DFT results

At the DFT (r2SCAN) level, BiScTeO6 in P-31c, no. 163 shows a formation enthalpy of -1.96 eV atom⁻¹.

At the r2SCAN+rVV10 level, YCdZn2P3 in Cmc21, no. 36 shows a formation enthalpy of -0.70 eV atom⁻¹.

At the vdW-DF3-opt2 level, CsCaInS3 in Cmcm shows a formation enthalpy of -1.41 eV atom⁻¹.

At the r2SCAN+rVV10 level, AlSiS3 in P-31m, no. 162 shows a formation enthalpy of -0.92 eV atom⁻¹.

At the DFT (r2SCAN) level, NaCdSb in Pbca, no. 61 shows a formation enthalpy of -0.44 eV atom⁻¹.

At the DFT (r2SCAN) level, Be3TaBO7 in R3m shows a formation enthalpy of -2.89 eV atom⁻¹.

At the DFT (r2SCAN) level, Ni2FeS3 in P-62m, no. 189 shows a formation enthalpy of -0.49 eV atom⁻¹.

According to r2SCAN+rVV10, AgCuZnAlS4 in I-4, no. 82 has a formation enthalpy of -0.71 eV atom⁻¹.

At the DFT (r2SCAN) level, Sc2CF2 in P-3m1, no. 164 shows a formation enthalpy of -2.70 eV atom⁻¹.

At the hybrid DFT (HSE06) level, La2NiH6 in I4/mmm shows a formation enthalpy of -0.60 eV atom⁻¹.

According to DFT (r2SCAN), ErGa3 in Pm-3m, no. 221 has a formation enthalpy of -0.55 eV atom⁻¹. As measured, it has a formation enthalpy of -206.4 kJ/mol (high-temperature direct synthesis calorimetry).

According to r2SCAN+rVV10, ordered Ga0.5Al0.5SiAs in Pmn21, no. 31 has a formation enthalpy of -0.33 eV atom⁻¹.

At the hybrid DFT (HSE06) level, Ca2Ta2O7 in Imma shows a formation enthalpy of -3.13 eV atom⁻¹.

At the r2SCAN+rVV10 level, Li5Nb5Rh5Tl2In3 in C2 shows a formation enthalpy of -0.35 eV atom⁻¹.

According to DFT (r2SCAN), Pa2Fe3Co in Pmna has a formation enthalpy of -0.05 eV atom⁻¹.

At the r2SCAN+U level, Na5Mn2AlF12 in P-1, no. 2 shows a formation enthalpy of -3.15 eV atom⁻¹.

According to DFT (r2SCAN), Y4Zr3O12 in P-1 has a formation enthalpy of -3.85 eV atom⁻¹.

According to DFT (r2SCAN), Y2Ag7O2Br7Cl2 in P4/nmm, no. 129 has a formation enthalpy of -1.33 eV atom⁻¹.

At the r2SCAN+U level, FeRh2O4 in I41/amd, no. 141 shows a formation enthalpy of -1.15 eV atom⁻¹.

At the revTPSS level, ZnAl4 in I4/m, no. 87 shows a formation enthalpy of 0.02 eV atom⁻¹.

At the DFT (r2SCAN) level, TiSn3O5 in P4mm, no. 99 shows a formation enthalpy of -1.98 eV atom⁻¹.

According to r2SCAN+rVV10, Hf2Te3 in R-3, no. 148 has a formation enthalpy of -0.91 eV atom⁻¹.

At the DFT (r2SCAN) level, MgRhIn4 in Pmma, no. 51 shows a formation enthalpy of -0.29 eV atom⁻¹.

At the DFT (r2SCAN) level, BaPTe3 in P21/c, no. 14 shows a formation enthalpy of -0.86 eV atom⁻¹.